LAK run on IrCoSi4 [R-3m] finished: density of electronic states g(E) within roughly 0.2 eV on either side of the Fermi level = 0.290 states/eV per atom
r2SCAN+D3(BJ) run on tetragonal potassium niobate (remark: without LO-TO splitting) finished: ω_max(Γ) = 608 1/cm [measured: KNbO3 (orthorhombic perovskite, Amm2): highest zone-centre phonon 601 cm⁻¹ (ceramic, Raman)]
PET-OMat-S (machine-learned potential) run on rhombohedral Pt2CoIrSi8 [R3m, No. 160] finished: arithmetic mean of the Voigt and Reuss shear moduli = 30.53 GPa, Hill-averaged Young's modulus = 85.86 GPa, elastic stiffness coefficient c11 = 199.9 GPa, elastic stiffness coefficient c12 = 114.6 GPa, elastic stiffness coefficient c13 = 135.5 GPa, elastic stiffness coefficient c33 = 208.5 GPa
SevenNet-0 (machine-learned potential) run on rhombohedral ScIn2GaO6 [R3, No. 146] finished: enthalpy of formation = -2.12 eV atom⁻¹
DFT (PBEsol) run on monoclinic In4PSb3 [Cm, No. 8] finished: lattice parameter a = 14.91 Å, b = 4.496 Å, lattice parameter c = 7.791 Å, ρ = 5.527 g/cm^3, nearest-neighbor distance averaged over all atoms = 2.685 Å, β angle of the conventional unit cell = 100.1 deg
PET-OMat-S (machine-learned potential) run on HfSi4C5 [R3m] (remark: without LO-TO splitting) finished: ω_max(Γ) = 887 1/cm
r2SCAN+D3(BJ) run on monoclinic CdZnCl2Br2 [Cm, No. 8], +1% (100) biaxial strain finished: energy relative to the unstrained structure = 1.049 meV atom⁻¹, avg. in-plane stress (+ = tension) = 0.810 GPa
DFT (PBE) run on tetragonal Mn3Co5C2 [P4/mbm, No. 127] finished: enthalpy of formation = 0.07 eV atom⁻¹
MACE-MPA-0 (machine-learned potential) run on cubic AlCNi3 [Pm-3m, No. 221] (remark: without LO-TO splitting) finished: ω_max(Γ) = 534 1/cm
DFT (PBEsol) run on diamond (carbon), sheared by +1.8% between the [110] and [001] axes finished: softest optical mode frequency at q = 0 (negative if unstable) = 1286 1/cm, ⟨ε∞⟩ = 5.846, isotropically averaged refractive index n(λ → ∞) = 2.418 [measured: unstrained C (diamond, Fd-3m): electronic permittivity 5.5 (300 K), refractive index 2.41 (at 600 nm)]
PET-OMat-S (machine-learned potential) run on cubic Si5C3 [P-43m, No. 215], +1.5% (001) biaxial strain finished: softest optical mode frequency at q = 0 (negative if unstable) = 252.0 1/cm
DFT (PBEsol) run on cubic Hf3ZrN4 [Pm-3m, No. 221] finished: bulk modulus B = 282 GPa